Simulation summary

Crystal & Symmetry & Case & Method & Remark & Result & observed \\
\hline
lutetium oxysulfide (Lu₂O₂S) & P3̄m1, #164 & - & r2SCAN+D4 & - & magnetic moment 0.00 Bohr magnetons per atom & - \\
MgHgSi2P4 & I-4 & (110) surface, against: GaP & band alignment in G0W0 (on r2SCAN's bands) & from the mean of two faces 0.4 eV apart & G₀W₀ ionisation potential (IP) 6.31 eV; G0W0 electron affinity 4.00 eV; conduction-band discontinuity ΔE_C with respect to GaP (one-shot GW) -0.24 eV; G0W0 valence band offset (hole barrier) from GaP 0.15 eV; limiting band-offset barrier for carriers from GaP (G₀W₀) -0.24 eV & - \\
HfNi₂Rh & P4/mmm, #123 & - & DFT (PBEsol) & - & shear modulus 102 GPa; modulus of elasticity in tension 264 GPa & - \\
Ti₂VPd & P4₂/mmc, #131 & - & r2SCAN meta-GGA & - & heat of formation -0.29 eV/atom & - \\
Ca₅VO₆ & C2/m, #12 & - & r2SCAN+U & - & V/N 13.1 Å³ per atom & - \\
PtCu3 & Pm-3m & - & r2SCAN meta-GGA & - & heat of formation -0.16 eV/atom & formation enthalpy = -0.1119 eV/atom (powder, direct synthesis calorimetry) \\
Ag₂ZnSnTe₂Se₂ & C2, #5 & - & r2SCAN+rVV10 & - & magnetic moment 0.00 Bohr magnetons per atom & - \\
HfTa₃C₄ & Pm3̄m, #221 & - & DFT-LDA & - & incompressibility 336 GPa & - \\
YGa₃N₄ & Cm, #8 & - & DD-RSH-CAM with spin-orbit coupling & - & calculated bandgap difference (lowest direct − fundamental, DD-RSH-CAM) 0.28 eV & - \\
TiPtZn₂ & Cmcm, #63 & - & r2SCAN meta-GGA & - & incompressibility 145 GPa & - \\
Sr₁₆Cu₇MoO₂₈ & P1, #1 & - & r2SCAN+U & - & shear modulus 48 GPa; modulus of elasticity in tension 124 GPa & - \\
ZnHfN₂ & P3m1, #156 & Ag in an interstitial position & the study of a defect (r2SCAN, against HSE06's band edges) & - & E_form (mid-gap Fermi level, growth conditions favoring the defect) 3.30 eV; energy to form the interstitial from its elemental reservoir at a mid-gap Fermi level 3.11 eV & - \\